First-principles data

vdW-DF-cx predicts that Y2Sc2BiTe3 in Cmmm, no. 65 has a formation energy of -1.19 eV per atom.
DFT (r2SCAN) predicts that ZnAl2B6 in P6/mmm has a bulk modulus of 195 GPa.
rVV10 gives C8H6Br4 in P-1, no. 2 (at 8 GPa) a computed smallest direct gap of 2.580 eV.
DFT (r2SCAN) gives Fe6Pt3PdNi2 in P4/mmm, no. 123 a formation energy of -0.20 eV per atom.
r2SCAN+SOC gives ZrIrSi in Pnma a formation energy of -1.20 eV per atom.
MACE-MPA-0 (machine-learned potential) predicts that Hg7Se5Te2 in R3m has a shear modulus (Hill average) of 13.97 GPa, a Young's modulus (Hill average) of 37.41 GPa, an elastic constant C11 of 63.09 GPa, an elastic constant C12 of 29.65 GPa, an elastic constant C13 of 24.51 GPa and an elastic constant C33 of 65.38 GPa.
hybrid DFT (HSE06) predicts that double perovskite LiLa2RuO6 (-1.2% biaxial strain in the (001) plane) has a magnetic moment of 0.30 μB per atom.
LAK gives Sn4GeSi3 in P3m1 (at 3 GPa) a density of states within about 0.2 eV of the Fermi level of 0.201 states/eV per atom.
PBE+U predicts that KCo2F5 in Imma, no. 74 has a lattice constant a of 6.153 Å, a lattice constant b of 7.423 Å and a lattice constant c of 10.69 Å.
DFT (r2SCAN) gives Sr2SnBr8 in C2/m, no. 12 a formation energy of -1.72 eV per atom.
PBEsol+D3 gives C5H5BrClN in Pca21, no. 29 (at 1 GPa) an electron effective mass of 3.95 electron masses.
DFT (r2SCAN) predicts that Ir3GaB in R-3m, no. 166 has a formation energy of -0.25 eV per atom.
vdW-DF-cx gives BaIr2Ga5 in Immm, no. 71 a volume of 19.6 Å³ per atom.
DFT (r2SCAN) predicts that Ag2FeCuSb2O8 in P-4, no. 81 has a density of states within about 0.4 eV of the Fermi level of 0.160 states/eV per atom, a spin polarisation near the Fermi level of -86.72 %, a shear modulus (Hill average) of 14.91 GPa, a Young's modulus (Hill average) of 41.11 GPa, an elastic constant C11 of 151.9 GPa and an elastic constant C12 of 78.41 GPa.
GLLB-SC predicts that TaNbI6Br2 in C2 (+1.5% uniaxial strain along [010]) has a computed band gap of 0.88 eV.
DFT (r2SCAN) gives Sc3As2Se in P-3m1, no. 164 a density of states within about 0.2 eV of the Fermi level of 0.283 states/eV per atom.
DFT (r2SCAN) gives GaAlNSb in P3m1, no. 156 a lattice constant a of 3.691 Å, a lattice constant c of 6.473 Å, a density of 5.056 g/cm³ and a mean distance to the nearest neighbour of 2.118 Å.
N12 predicts that AgAl2S4 in P-42m, no. 111 has a density of states within about 0.2 eV of the Fermi level of 0.621 states/eV per atom.
SevenNet-l3i5+D3(BJ) (machine-learned potential) predicts that C4H12Br6O4Ta2 in P-1 (-4.5% biaxial strain in the (001) plane) (remark: doubtful: it relaxed to a cell whose proportions differ from the given one's by over 8%) has a volume of 13.6 Å³ per atom. Experimentally, unstrained C4H12Br6O4Ta2 (P-1) has a volume of 14.38 Å³/atom (100 K, diffraction).
hybrid DFT (HSE06) predicts that Mg3Hg2Se5 in I-4m2 (remark: doubtful: it includes the strain energy of another functional's geometry) has a formation energy of -0.97 eV per atom.
DFT (PBEsol) predicts that Co5Ni3 in Cmmm has a formation energy of 0.01 eV per atom.
DFT (r2SCAN) predicts that Ge5Si4C in Imm2, no. 44 (+0.5% biaxial strain in the (001) plane) has a computed band gap of 0.00 eV.
r2SCAN+D3(BJ) gives hcp gallium in P63/mmc, no. 194 a density of states within about 0.2 eV of the Fermi level of 0.360 states/eV per atom, a mean Fermi velocity of 17.61 10⁵ m/s and an energy relative to the Pa-3 structure of -15.99 meV/atom.
DFT (r2SCAN) gives SrCaSiO4 in Cmcm an elastic Debye temperature of 668.8 K.
HISS gives V2Mn4GeSi in P4/mmm, no. 123 (P4/mmm order with 33% unlike pairs) a computed band gap of 0.00 eV.
vdW-DF-cx gives SrRu2S6 in P-31m, no. 162 a volume of 19.1 Å³ per atom.
DFT (r2SCAN) gives Ni10HgAu in C2/m (+4.5% shear strain between [010] and [100]) (remark: doubtful) an energy relative to the unstrained cell of 8.585 meV/atom and a shear stress of 5.128 GPa.
hybrid DFT (HSE06) predicts that AuNi2VS4 in P-42m, no. 111 (on the lattice of AgNi2VS4) has a largest spin moment on one atom of 0.926 μB.
PBEsol+DMFT gives Ni3Cu in Pmmn, no. 59 a largest lasting moment of a d shell in the paramagnet of 0.319 μB, a largest instantaneous moment of a d shell of 1.021 μB and a mass enhancement of the quasiparticles of 2.283.
hybrid DFT (HSE06) gives cesium sodium scandium chloride double perovskite in Fm-3m, no. 225 (-2% biaxial strain in the (001) plane) (remark: doubtful) a hole mass (harmonic mean over directions) of 1.638 m_e.
M06 predicts that Au2In2S3Te in C2, no. 5 has a computed band gap of 1.96 eV.
rev-vdW-DF2 gives ScIn2Te4 in R-3m, no. 166 a computed band gap of 0.00 eV.